Calculated properties

r2SCAN+rVV10 gives InMgCl3 (No. 63) a density of 3.39 g cm⁻³, a ΔE vs. competing phases of 6 meV per atom and a cohesion energy of 3.42 eV per atom.
PBE gives RbSn(CO3)F (P3m1) a net magnetization of 0.00 μB/atom.
r2SCAN+rVV10 predicts that MnLiSb (No. 186) has an average electron effective mass of 0.69 m_0.
HSE06+D3 gives NaH2SI (Pmma) a theoretical Eg of 5.03 eV.
r2SCAN gives Dy2BiN (P4/nmm) a formation energy from the elements of -1.52 eV per atom.
r2SCAN+rVV10 gives Rb3Sb2Cl9 (No. 164) a density of 3.17 g cm⁻³ and a cohesion energy of 3.07 eV per atom.
r2SCAN gives Ga2NiLu (No. 63) a solar-weighted absorptance of a planar surface of 44 %, a −ε′/ε″ (633 nm) of 0.12, a reflectivity R(λ = 633 nm) of 60 %, a luminous transmittance in daylight (10 nm film) of 24 %, a polarization-dependent reflectance difference (633 nm) of 7 points and a mean imaginary relative permittivity ε″ due to interband transitions in the 800–2500 nm range of 25.8.
PBEsol predicts that Zr2BBi (No. 194) has a volume per atom of 19.3 Å3/atom.
PBEsol gives half-Heusler PtMgSb (wavelength: 633, thickness: 10) a smallest principal plasma frequency ħω_p of 6.11 eV, an Ep,mid/Ep,max of the three principal plasma energies of 1, a reflectivity R(λ = 633 nm) of 32 %, a −ε′/ε″ (633 nm) of 0.19, a CIELAB L* of 56 and a CIELAB red–green component of 10.
HSE06 predicts that NaCl-type LiH has a theoretical minimum vertical gap between the valence and conduction bands of 3.96 eV.
r2SCAN predicts that PtMg2 (No. 140) has a volume per atom of 18.7 Å3/atom.
r2SCAN+rVV10 predicts that Ti2CO (No. 166) has a density of 5.18 g cm⁻³, a ΔE vs. competing phases of -8 meV per atom, a cohesion energy of 7.10 eV per atom and a N(EF) of 0.41 per eV per atom.
r2SCAN+rVV10 gives Tl2FeGaSe4 (Cm) a density of 6.49 g cm⁻³ and a cohesion energy of 3.44 eV per atom.
r2SCAN gives LiAsO2 (No. 45) a formation energy from the elements of -1.72 eV per atom.
PBE gives Tl2Na3Te (No. 164) a net magnetization of 0.00 μB/atom.
r2SCAN+rVV10 predicts that CdAgPS4 (No. 82) has an average electron effective mass of 0.32 m_0.
r2SCAN, of the electrons alone, at long wavelengths gives Cu2KAsS4 (No. 121) a refractive index of 2.777 and a birefringence δ of 0.186.
HSE06 predicts that NaBF4 (No. 121) has a theoretical minimum vertical gap between the valence and conduction bands of 11.00 eV.
r2SCAN+rVV10 predicts that PbI2 (P-62m) has a theoretical minimum vertical gap between the valence and conduction bands of 2.22 eV. When PbI2 (hexagonal, P-3m1) is measured, the band gap is 2.57 eV.
r2SCAN gives Ga4Ca3As (No. 166) a density of 4.34 g cm⁻³, a ΔE vs. competing phases of 46 meV per atom, a cohesion energy of 3.31 eV per atom and a N(EF) of 0.49 per eV per atom.
rev-vdW-DF2 gives TlOH·H2O (No. 7) a ferroelectric double-well depth of 14.9 meV per atom and a polarisation switching energy barrier Eb of 14.9 meV per atom.
r2SCAN gives AlGaK (No. 129) a net magnetization of 0.00 μB/atom.
PBEsol gives BaPd2P2 (P4/mmm) a ξ0 (clean limit) of 7742 nm, a λep⟨(ħω)²⟩ of 157 meV², a defect-free London length λL of 54 nm and an ω_log of 14.3 meV.
r2SCAN predicts that HfPdGe (P-62m) has a density of 11.75 g cm⁻³, a ΔE vs. competing phases of 37 meV per atom, a cohesion energy of 5.60 eV per atom and a N(EF) of 0.25 per eV per atom.
r2SCAN+rVV10 predicts that CuSr2LiH6 (No. 225) has a maximum zone-center phonon frequency without the nonanalytic correction of 1285 cm-1.
r2SCAN gives ThEr3 (No. 221) a volume per atom of 31.1 Å3/atom.
r2SCAN with spin-orbit coupling predicts that RhLaGe3 (No. 107) has a r2SCAN mean spin splitting at EF of 39 meV.
PBEsol gives Ir3ScB (No. 221) (compare: mixture) a V_PBEsol of 13.78 Å3/atom and an energy of formation ΔEf (GGA-PBEsol) of -0.632 eV per atom. Measurements on it find a volume of 12.79 Å³/atom (diffraction).
r2SCAN+rVV10 gives ReZr (No. 221) a solar-weighted absorptance of a planar surface of 35 %, a −ε′/ε″ (633 nm) of 0.00, a reflectivity R(λ = 633 nm) of 36 %, a luminous transmittance in daylight (10 nm film) of 34 %, a polarization-dependent reflectance difference (633 nm) of 0 points and a mean imaginary relative permittivity ε″ due to interband transitions in the 800–2500 nm range of 23.5.
r2SCAN predicts that NbTiScO6 (No. 77) (remark: without LO-TO splitting) has a highest optical phonon frequency at Γ of 832 cm-1.
r2SCAN gives GaSr2N2I (No. 166) an ion-clamped dielectric constant (r²SCAN) of 4.17.
r2SCAN predicts that LaTlSiS4 (No. 4) has a volume per atom of 26.3 Å3/atom.